Calculated properties

r2SCAN meta-GGA run on LaPdFeGe2 (F222, no. 22) finished: magnetic moment = 0.00 μB per atom
GGA-PBE run on molybdenum mononitride (P6_3mc, no. 186) (remark: doubtful) finished: density of states within about 0.2 eV of the Fermi level = 0.749 states/eV per atom, mean Fermi velocity = 3.626 10⁵ m/s
rev-vdW-DF2 run on PbZnS2 (Cm, no. 8) finished: formation energy = -0.57 eV per atom
r2SCAN+rVV10 run on MnCdC2O6 (R-3) finished: hole mass (harmonic mean over directions) = 3.613 m_e, largest spin moment on one atom = 4.231 μB
MACE-MPA-0 (machine-learned potential) run on TaCu (C2/m, no. 12), biaxial ε_∥ = +1%, (010) plane finished: energy relative to the unstrained cell = 1.765 meV/atom, mean in-plane stress, positive in tension = 1.812 GPa
GGA-PBEsol run on monoclinic Nb6C5, biaxial ε_∥ = +1.2%, (001) plane finished: longest distance from C to its first shell of neighbours = 2.268 Å, strain normal to the (001) plane = -0.797 %
WC run on LaAgO3 (Pm-3m, no. 221) finished: formation energy = -1.61 eV per atom
HSEsol run on CuAlTi2O6 (R3, no. 146) finished: theoretical band gap = 2.25 eV
GGA-PBEsol run on MgZn2O3 (P3m1, no. 156), external pressure of 16 GPa finished: theoretical band gap = 1.37 eV; vs lab value: MgZn2O3 (alloy, P63mc): band gap 3.99 eV (film, optical transmission)
DFT-LDA run on Cd5ZnS5Se (P2) (remark: doubtful: it includes the strain energy of another functional's geometry) finished: formation energy = -0.67 eV per atom
PET-OMat-S+D3(BJ) (machine-learned potential) run on CuAu-ordered Ga2AsP (P-4m2, no. 115), biaxial ε_∥ = -1.5%, (001) plane finished: energy relative to the unstrained cell = 3.708 meV/atom, mean in-plane stress, positive in tension = -1.873 GPa
GGA-PBE run on Al4Se3Te3 (P2/m) (remark: doubtful: it includes the strain energy of another functional's geometry) finished: formation energy = -0.51 eV per atom